Computed values

We ran LAK on wurtzite aluminum arsenide and found that its calculated electronic band gap is 2.39 eV. In experiments on AlAs (F-43m), the band gap is 2.16 eV.
When orthorhombic In6P2AsSb3 (Pmm2) is calculated with PBE0, the calculated electronic band gap is 1.12 eV.
When tetragonal ThPt2Si2 (I4/mmm) (-1.2% biaxial strain in the (100) plane) is calculated with DFT (r2SCAN), the calculated electronic band gap is 0.00 eV.
When WMoO6 (Pmm2) (+2.4% biaxial strain in the (001) plane, other dimensions held) is calculated with AM05, the calculated electronic band gap is 0.00 eV.
We ran B3LYP on trigonal Al2NP (P3m1) (-1.5% biaxial strain in the (0001) plane) and found that its calculated electronic band gap is 0.59 eV.
When monoclinic WMoS4 (Cm) is calculated with GLLB-SC, the calculated electronic band gap is 1.42 eV. As measured, WMoS4 (alloy, P63/mmc) has a band gap of 1.4 eV (photoluminescence at ambient conditions).
We ran DFT (PBE) on monoclinic TaVRe2 (P2/m) and found that its calculated electronic band gap is 0.00 eV.
When rhombohedral LaNaO2 (R-3m) (on the lattice of LaCuO2) is calculated with DFT (PBEsol), the calculated electronic band gap is 1.69 eV.
We ran HSEsol on BaSrHfTiO6 (F-43m) and found that its calculated electronic band gap is 3.95 eV.
We ran DFT (PBE) on trigonal Ga5Al3N8 (P3m1) and found that its calculated electronic band gap is 2.31 eV.
We ran HSE06@PBE on trigonal GaAlAsSb (P3m1) (+2% biaxial strain in the (0001) plane) and found that its calculated electronic band gap is 0.67 eV.
When orthorhombic NaGaSiO4 (I212121) (at 3 GPa) is calculated with DFT (r2SCAN), the calculated electronic band gap is 4.39 eV.
We ran PBE0 on tetragonal RbK2Mn2F7 (I4/mmm) (+1% biaxial strain in the (001) plane) (remark: not the ground state) and found that its calculated electronic band gap is 4.94 eV.
We ran DFT (PBEsol) on NbTiSe4 (Pmn21) and found that its calculated electronic band gap is 0.00 eV.
We ran DFT (PBEsol) on monoclinic TiNbNi2Si4 (P2/m) and found that its calculated electronic band gap is 0.00 eV.
We ran DFT (PBEsol) on rhombohedral In2PAs (R3m) (on the lattice of In2PSb) and found that its calculated electronic band gap is 0.00 eV.